Cu3TaSe3S [R3m], (10-11) surface / DFT (r2SCAN) / surface formation energy: 0.47 J m⁻²
Ga3 Hf5 [P63/mcm, #193] / DFT (r2SCAN) (remark: the magnetic order is undecided) / highest magnetic moment on any atom: 0.15 μB / magnetization: 0.06 T / absolute DOS spin polarization at EF: 0.00 % / FM stabilisation energy against the most favourable competing order: 1 meV per magnetic atom
As1 Se2 [C2, #5], (0 0 1) surface plane / band alignment in G0W0 (on r2SCAN's bands) / IP (G0W0): 5.51 eV / one-shot GW electron affinity at the most stable facet: 4.36 eV
scheelite-type HfGeO4 / DFT (r2SCAN) / density ρ: 8.44 g cm⁻³ / energy above the lowest-energy combination of other phases: -18 meV/atom / E_coh per atom: 6.43 eV/atom
C1 Ca4 N4 [Pnma, #62] / r2SCAN+rVV10 / V/N: 15.4 Å³/atom
Heusler Mn2VGe [Fm-3m, #225] / DFT (PBEsol) / bulk elastic modulus: 250 GPa
Fe5Sn [Cmmm], (001) surface / DFT (r2SCAN) / surface formation energy: 1.83 J m⁻²
S1 Ta1 Te1 [P3m1, #156] / r2SCAN+rVV10 / heat of formation: -0.75 eV/atom
Mo2 Ta1 Ti2 [I4/mmm, #139], (0 0 1) surface plane, slab: large / RPBE / RPBE ΔE_ads(*O): -2.291 eV
Mo2 O6 V1 [P42/mnm, #136] / DFT (r2SCAN) / density ρ: 5.89 g cm⁻³ / energy above the lowest-energy combination of other phases: 29 meV/atom / E_coh per atom: 5.93 eV/atom / density of states at the Fermi level: 0.31 per eV per atom
As12 Ge8 Mg7 P4 Zn1 [P1, #1] / r2SCANh / computed electronic band gap: 1.82 eV
Al16 Ba7 Hg1 O32 [P1, #1] / DFT (r2SCAN) / V/N: 14.8 Å³/atom
β′-As2Te3 [P21/m], start: r²SCAN / G0W0 from r2SCAN / min. Eg^dir (G0W0, r2SCAN start): 0.61 eV / smallest vertical gap minus band gap by single-shot GW on r2SCAN orbitals: 0.03 eV [lab value: As2Te3 (monoclinic, C2/m): band gap 1.0 eV (0 K)]
Ag4 Cu1 F5 [I4/m, #87] / DFT (r2SCAN) / heat of formation: -1.27 eV/atom
In1 Ni6 Te2 [I-4m2, #119] / r2SCAN+rVV10 / net magnetization: 0.00 μB/atom
Ga2AsS [P4/mmm] / DFT (r2SCAN) / computed electronic band gap: 0.00 eV
antifluorite Rb2O [Fm-3m] / DFT (r2SCAN) / bulk elastic modulus: 28 GPa
Rh2 Si1 [Pnma, #62], (0 0 1) surface plane / DFT (r2SCAN) / E_vac − EF: 4.65 eV
CrB-type ScSi, Cl at an interstitial site (Cl_i) / DFT (r2SCAN) / Eb of one added Cl atom: -1.01 eV / change in cell volume induced by one extra chlorine atom: 21.1 Å3 / net spin moment change of the simulation cell after inserting one chlorine atom: 0.00 μB
NbOBr2Cl [P-421m] / r2SCAN+rVV10 / V/N: 25.2 Å³/atom
Ga2 Ni1 O4 [Imma, #74] / hybrid DFT (HSE06) / computed electronic band gap: 3.12 eV [lab value: Ga2 Ni1 O4 (alloy, Fd-3m): band gap 3.8 eV (film, spectroscopic ellipsometry)]
A15 Mo3Si [Pm-3n], (310) surface / DFT (r2SCAN) / surface formation energy: 2.92 J m⁻²
Au2 Cs3 [Pnma, #62] / DFT (r2SCAN) / G-modulus: 4 GPa / modulus of elasticity: 11 GPa
Ag1 Al1 Sn1 Te4 [I-4, #82], (2 1 3) surface plane / r2SCAN+rVV10 (remark: may be polar) / surface formation energy: 0.53 J m⁻²